DFT results

According to HSE06, ordered Mg0.5Zn0.5O (space group P4/mmm, No. 123) (+3% uniaxial strain parallel to [110]) has a computed band gap of 3.15 eV. In experiments on Mg0.5Zn0.5O (alloy, P63mc), the band gap is 4.5 eV (film). At the GFN1-xTB (tight binding) level, AgBrCl (space group P21/m) (+2% uniaxial strain along [010], other dimensions held) (remark: doubtful: it relaxed to a cell whose proportions differ from the given one's by over 8%) shows a computed band gap of 0.00 eV. According to HSE06, kesterite Cu2ZnSnSe4 (space group I-4, No. 82) has a computed band gap of 0.78 eV. Experiment gives it a band gap of 1.0 eV. At the PBE0 level, ordered W0.75Mo0.25Se0.5Te1.5 (space group P3m1, No. 156) shows a computed band gap of 1.28 eV. At the TASK level, BaSrMgB2S6 (space group Cm, No. 8) (biaxial ε∥ = -1%, (100) plane) shows a computed band gap of 2.75 eV. At the rev-vdW-DF2 level, ordered NbSe0.5S0.5 (space group Pmm2, No. 25) shows a computed band gap of 0.00 eV. At the HSE06 level, MgCdSeTe (space group R3m) shows a computed band gap of 1.81 eV. According to BEEF-vdW, TiHfV2N4 (space group P3m1) has a computed band gap of 0.00 eV.